crystal, symmetry, system, theory, remark, result, lab value
NbW2Al, I4/mmm, -, HSE06, -, density of electronic states g(E) within roughly 0.4 eV on either side of the Fermi level 0.749 states/eV per atom, -
CoRh3Cu4Al8, Imm2, -, HSE06, -, density of electronic states g(E) within roughly 0.4 eV on either side of the Fermi level 0.080 states/eV per atom, -
Y5Pb2O12, C2/m, -, AM05, -, density of electronic states g(E) within roughly 0.4 eV on either side of the Fermi level 0.801 states/eV per atom, -
LuAu3As2, C2/m, using the LaAu3As2 cell parameters, WC, "doubtful: a control may not isolate what it is meant to, or may not be quite as described", density of electronic states g(E) within roughly 0.4 eV on either side of the Fermi level 0.348 states/eV per atom, -
Ru2CuAl6, C2/m, ordered C2/m structure, HSE06, -, density of electronic states g(E) within roughly 0.4 eV on either side of the Fermi level 0.382 states/eV per atom, -
HfZr3Co4Ni4In4, P-43m, -, mBEEF, -, density of electronic states g(E) within roughly 0.4 eV on either side of the Fermi level 0.282 states/eV per atom; electron spin polarization in an energy window around EF 42.03 %; max. atomic spin moment ms 1.603 μ_B, -
V2Mo2SeTe7, P3m1, -, LDA+SOC, -, density of electronic states g(E) within roughly 0.4 eV on either side of the Fermi level 0.473 states/eV per atom; max. atomic spin moment ms 0.723 μ_B; maximum absolute site-resolved orbital moment m_orb 0.017 μ_B, -
TiNb15, Pm-3m, "(110)-plane biaxial strain: +2.4%, cell clamped out of plane", MS1, -, density of electronic states g(E) within roughly 0.4 eV on either side of the Fermi level 1.507 states/eV per atom, -
NpGa3, P4/mmm, uniaxially strained by +2.25% along [110], PBEsol, not the ground state, density of electronic states g(E) within roughly 0.4 eV on either side of the Fermi level 1.730 states/eV per atom; max. atomic spin moment ms 3.334 μ_B; strain energy Es 3.752 meV atom⁻¹; uniaxial stress σ (positive in tension) 2.919 GPa, "unstrained NpGa3 (Pm-3m): ordered moment 1.5 μB (for Np, Mössbauer spectroscopy)"
ZrNbGaC, P-3m1, "P3m1 configuration, 0% heteroatomic pairs", r2SCAN+rVV10, -, density of electronic states g(E) within roughly 0.4 eV on either side of the Fermi level 0.348 states/eV per atom; energy relative to the P-6m2 ordering with 33% unlike pairs 18.30 meV atom⁻¹, -
IrNi6AgAl8, Cmmm, -, WC, -, density of electronic states g(E) within roughly 0.4 eV on either side of the Fermi level 0.397 states/eV per atom, -
Ti5S6Te4, P3m1, -, TASK, -, density of electronic states g(E) within roughly 0.4 eV on either side of the Fermi level 0.415 states/eV per atom, -
NbSeS, R-3m, -, r2SCAN+D3(BJ), -, density of electronic states g(E) within roughly 0.4 eV on either side of the Fermi level 0.507 states/eV per atom, -
WNbSeTe3, P3m1, -, HSE06, -, density of electronic states g(E) within roughly 0.4 eV on either side of the Fermi level 0.359 states/eV per atom, -
Ba4Zn6TlCdSn8, I-42m, -, SOGGA, -, density of electronic states g(E) within roughly 0.4 eV on either side of the Fermi level 0.292 states/eV per atom, -
CaMn2P2, I4/mmm, spins alternating (110) planes, HSE06, -, density of electronic states g(E) within roughly 0.4 eV on either side of the Fermi level 0.257 states/eV per atom; max. atomic spin moment ms 3.245 μ_B, "CaMn2P2 (P-3m1): ordered moment 4.2 μB (for Mn, give or take 0.5, at a low temperature, by neutron diffraction, on a single crystal)"